Simulation summary

formula; space group; functional; calculated widest DOS gap near the Fermi level EF [eV]; calculated gap between the highest occupied and lowest unoccupied levels [eV]; lab value
CdHg2S2Se; C2; PBEsol0; 2.286; 2.286; -
Bi2OS2; Ibam; DD-PBE0; 2.059; 2.059; Bi2OS2 (tetragonal layered, CeOBiS2 type, P4/nmm): band gap 0.99 eV (powder, diffuse reflectance)